Simulation summary

ordered Sn0.5GeSi1.5N4 (C2/m, no. 12), ε_[100] = +1.2%, uniaxial by PET-OMat-S (machine-learned potential) -> energy relative to the unstrained cell 2.042 meV/atom, uniaxial stress, positive in tension 5.344 GPa
O3-RhNaO2, biaxial ε∥ = +3%, (0001) plane by MACE-MPA-0+D3(BJ) (machine-learned potential) -> volume 11 Å³ per atom [experimental value: unstrained RhNaO2 (R-3m): volume 10.75 Å³/atom (diffraction)]
MoHfN2 (P-6m2, no. 187) by DFT (PBEsol) -> lattice constant a 2.978 Å, lattice constant c 5.515 Å, density 11.86 g/cm³, mean distance to the nearest neighbour 2.180 Å, shortest distance from Hf to its first shell of neighbours 2.253 Å, longest distance from Hf to its first shell of neighbours 2.253 Å
ordered GeS0.5Se0.5 (R3m, no. 160) by MACE-MPA-0 (machine-learned potential) -> volume 22 Å³ per atom
ordered GaP0.6As0.4 (R3m, no. 160), ε_[1-100] = -1.5%, uniaxial by DFT (PBE) -> theoretical smallest direct gap 0.756 eV [experimental value: GaP0.6As0.4 (alloy, F-43m): smallest direct gap 2.16 eV (polycrystal, 1e+17 carriers per cm³, 300 K, electroreflectance)]
V2CrInO8 (C2/m, no. 12) by DFT (PBE) -> largest spin moment on one atom 2.839 μB
Sn2AuAg2Cu (P-3m1, no. 164) by PET-OMat-S (machine-learned potential) -> formation energy 0.1 eV per atom
Y2TaNbO8 (P2), at 4 GPa by r2SCAN meta-GGA -> theoretical band gap 4.0 eV
NbW2CN2 (Cm) by rev-vdW-DF2 -> volume 10 Å³ per atom
In2GaAlO6 (P-6m2) by r2SCAN meta-GGA (remark: doubtful) -> hole mass (harmonic mean over directions) 1.876 m_e
CuAu-I ordered In0.5Ga0.5As by DFT (PBE) -> volume 27 Å³ per atom
SrRuNO2 (P4/mmm) by DFT (PBEsol) -> net magnetic moment 0.1 μB per atom
TaWS4 (P-6m2) by rev-vdW-DF2 -> lattice constant a 3.245 Å, lattice constant c 12.27 Å, density 7.318 g/cm³, mean distance to the nearest neighbour 2.445 Å
TaBaO3 (Pm-3m, no. 221) by DFT (PBEsol) -> density of states within about 0.2 eV of the Fermi level 0.226 states/eV per atom, shear modulus (Hill average) 103.5 GPa, Young's modulus (Hill average) 263.5 GPa, elastic constant C11 376.0 GPa, elastic constant C12 103.1 GPa, elastic constant C44 85.85 GPa
MnFe2CoNi8 (Pmm2) by MACE-MPA-0 (machine-learned potential) -> formation energy -0.1 eV per atom
ordered Mg0.5Zn0.5O (P3m1, no. 156), biaxial ε∥ = +3%, (0001) plane by rigid-ion Morse (force field) (remark: doubtful: it relaxed to a cell whose proportions differ from the given one's by over 8%) -> volume 11 Å³ per atom
SrGeCO (P3m1, no. 156) by r2SCAN+rVV10 -> volume 19 Å³ per atom
Si3CO8 (Cmmm) by DFT (PBE) -> hole mass (harmonic mean over directions) 1.398 m_e
ScAlN2 (P3m1) by DFT (PBE) (remark: without LO-TO splitting) -> highest zone-center phonon frequency 654 cm⁻¹
Nb2Se3S, sheet by DFT (PBEsol) -> work function 5.7 eV
Zn5AuAgMg5 (Pm, no. 6), biaxial ε∥ = -1.5%, (010) plane by DFT (PBEsol) -> lattice constant a 5.081 Å, lattice constant b 3.061 Å, lattice constant c 13.49 Å, density 5.965 g/cm³, mean distance to the nearest neighbour 2.745 Å, shortest distance from Zn to its first shell of neighbours 2.658 Å
L10 PdMn, under +3% shear between [100] and [001] by WC -> net magnetic moment 0.0 μB per atom
β-germanium telluride by DFT (PBE) -> volume 28 Å³ per atom [experimental value: volume 27.16 Å³/atom (diffraction)]
PbGe (F-43m, no. 216) by AM05 -> bulk modulus 40 GPa
Pt6GeSi2 (P-62m, no. 189), uniaxial ε_[11-20] = -3%, ε⊥ = 0 by BLYP -> density of states within about 0.2 eV of the Fermi level 0.206 states/eV per atom
GaAuO2 (P4/mmm, no. 123) by r2SCAN+D3(BJ) -> formation energy -0.5 eV per atom
H4AlNF4 (I4/mcm, no. 140) by DFT-LDA -> volume 8 Å³ per atom [experimental value: H4AlNF4 (P42/mbc): volume 8.12 Å³/atom (diffraction)]
tin monoxide (Pmn2_1, no. 31) by PBE+D3(BJ) -> volume 19 Å³ per atom [experimental value: SnO (P4/nmm): volume 17.48 Å³/atom (diffraction)]
BaTaInSi2 (Cmmm) by PET-OMat-S (machine-learned potential) -> volume 24 Å³ per atom
InAg2Sb (Pmma, no. 51) by DFT (PBE) -> density 7.818 g/cm³, mean distance to the nearest neighbour 2.871 Å, lattice constant a 5.668 Å, lattice constant b 4.352 Å, lattice constant c 7.789 Å, mean distance from the Ag site to its 8 nearest neighbours 2.900 Å
BiMnTe3 (C2/m) by r2SCAN+rVV10 -> net magnetic moment 0.0 μB per atom
Sc2ZnSnO6 (P-6m2) by DFT (PBEsol) -> volume 12 Å³ per atom